Task: estimate the DFT-PBE result for Heusler Ni$_{2}$MnSb.
Answer: cell volume per atom 13.9 Å^3/atom
Experiment gives it a volume of 13.50 Å³/atom (diffraction).

Q: What does DFT (LDA) give for cubic perovskite HfPbO$_{3}$?
A: The cell volume per atom is 13.6 Å^3/atom.
Experimentally, HfPbO3 (Pbam) has a volume of 14.10 Å³/atom (100 K, diffraction).